Simulation summary

hafnium zirconium nitride HfZr$_5$N$_6$ (P$\bar{6}$m2)
functional: AM05
mean density of states in a window of roughly ±0.4 eV centred on E$_F$: 0.272 states/eV per atom

thallium indium iodide TlInI$_2$ (P4/mmm)
functional: GGA-PBEsol
bulk modulus B$_0$: 24 GPa

MgCdZn2Se4 (Pm), +1.6% biaxial strain in the (001) plane
functional: GGA-PBE
elastic strain energy: 3.141 meV atom⁻¹
⟨σ$_∥$⟩ (tension positive): 1.296 GPa

α-LiAlO2 (R-3m), -1% biaxial strain in the (0001) plane
functional: GGA-PBEsol
ε$_⊥$ (normal to the (0001) plane): 0.247 %

Mg$_{16}$GdGa$_{12}$ intermetallic (I$\bar{4}$3m)
functional: PBE+U
mean atomic volume: 20.1 A^3/atom

SrMgCl4 (Cmc21)
functional: SevenNet-0 (machine-learned potential)
mean atomic volume: 25.9 A^3/atom

CdZnS2 (Cm), +5.4% shear strain between [100] and [010]
functional: Stillinger-Weber (force field)
elastic strain energy: 6.691 meV atom⁻¹
shear stress: 1.808 GPa

TiTaGe2Si2 (C2)
functional: r2SCAN meta-GGA
remark: doubtful: it includes the strain energy of another functional's geometry
ΔH$_f$: -0.35 eV per atom

LiLaTi2O6 (I-42m), at 9 GPa
functional: r2SCAN meta-GGA
remark: doubtful
m$_e$*: 0.80 m₀

Cd1 Hg1 Se1 Te1 (R3m)
functional: GGA-PBE
mean atomic volume: 33.3 A^3/atom

cesium copper nickel fluoride Cs$_4$Cu$_3$NiF$_{12}$ (Im$\bar{3}$m)
functional: PBE+U
maximum atom-resolved spin moment: 1.820 μB

titanium tantalum oxide TiTaO$_4$ (P$\bar{4}$m2)
functional: GGA-PBEsol
ρ: 8.053 g/cm^3
average nearest-neighbor distance: 1.977 Å
cell length a: 3.459 Å
c: 5.047 Å
average distance from the Ti site to its 4 nearest neighbors: 1.987 Å

C1 Ge3 Si4 (Amm2), uniaxial strain ∥ [100]: +1.5%
functional: GFN1-xTB (tight binding)
mean density of states in a window of roughly ±0.2 eV centred on E$_F$: 0.152 states/eV per atom
elastic strain energy: 1.192 meV atom⁻¹
uniaxial stress (+ tensile, − compressive): 1.318 GPa

lithium indium bismuth chloride LiInBiCl (P$\bar{6}$m2)
functional: PET-MAD-S 1.6 (machine-learned potential)
mean atomic volume: 32.9 A^3/atom

layered hexagonal ScN
functional: GGA-PBE
remark: without LO-TO splitting
highest optical phonon frequency at Γ: 498 1/cm
observed: ScN (Fm-3m): highest zone-centre phonon 340.7 cm⁻¹ (film, spectroscopic ellipsometry)

vacancy-ordered double perovskite Rb$_2$PdCl$_6$
functional: HSE06@PBE
calculated E$_{gap}$: 2.53 eV

TaRhIr$_2$ intermetallic (P4/mmm)
functional: SevenNet-0 (machine-learned potential)
mean atomic volume: 15.0 A^3/atom

TiCo2Pd (P4mm)
functional: GGA-PBE
ΔH$_f$: -0.17 eV per atom

O6 Se1 W1 (P4/mmm), constrained to the WMoO$_6$ lattice
functional: GGA-PBE
mean density of states in a window of roughly ±0.2 eV centred on E$_F$: 0.615 states/eV per atom

Rh2O3(II)-type In$_2$O$_3$, uniaxial strain ∥ [001]: -2.4%
functional: GGA-PBEsol
maximum first-shell bond length around indium: 2.318 Å
average strain perpendicular to the loading direction: 0.790 %

CsCl-type LaAg
functional: r2SCAN meta-GGA
bulk modulus B$_0$: 55 GPa
observed: bulk modulus 48.9 GPa (270 K, from measured elastic constants)

Al1 As6 Ga6 In1 P2 (Cm)
functional: DFT-LDA
minimum first-shell coordination distance d$_{min}$ of Al: 2.389 Å
maximum first-shell bond length around aluminum: 2.451 Å

InGaAl8As10 (Cm), +2% biaxial strain in the (100) plane
functional: HSE06@PBE
calculated E$_{gap}$: 1.59 eV

Si-II
functional: GGA-PBE
remark: without LO-TO splitting
highest optical phonon frequency at Γ: 318 1/cm
observed: Si (Fd-3m): highest zone-centre phonon 520 cm⁻¹ (Raman scattering)

iron oxide Fe$_3$O$_5$ (Amm2), [010], [100] shear strain component = +1.5%
functional: GGA-PBE
degree of spin polarisation around E$_F$: -37.21 %
maximum atom-resolved spin moment: 3.461 μB
elastic strain energy: 0.486 meV atom⁻¹
shear stress: 0.958 GPa

Hf2Zr3O10 (R-3m), at 4 GPa
functional: GGA-PBEsol
m$_e$*: 0.83 m₀

As1 Ba4 Bi2 P1 Zn2 (Cm), ε$_{biax}$ = +1.5% in the (001) plane
functional: PET-OMat-S+D3(BJ) (machine-learned potential)
elastic strain energy: 2.799 meV atom⁻¹
⟨σ$_∥$⟩ (tension positive): 0.895 GPa

TlI (Fm-3m)
functional: GGA-PBE
bulk modulus B$_0$: 14 GPa
observed: TlI (Cmcm): bulk modulus 17.1 GPa

lanthanum scandium titanium oxide La$_2$ScTiO$_6$ (P4/mmm), pressure: 8 GPa
functional: GGA-PBEsol
mean density of states in a window of roughly ±0.2 eV centred on E$_F$: 0.383 states/eV per atom

cesium lithium lutetium chloride Cs$_2$LiLuCl$_6$ (R$\bar{3}$m)
functional: SevenNet-l3i5 (machine-learned potential)
elastic tensor component C$_{44}$: 6.01 GPa
Poisson's ratio from the Hill-averaged bulk and shear moduli: 0.303
longitudinal sound speed in the polycrystalline material: 2.720 km/s
S-wave velocity of the polycrystalline material: 1.445 km/s
elastic-constant Debye temperature T$_D$: 154.5 K

As3 Ga2 In3 P2 (R3m)
functional: HSE06 hybrid DFT
calculated E$_{gap}$: 0.66 eV

AgRu (P-6m2)
functional: PW91
calculated E$_{gap}$: 0.00 eV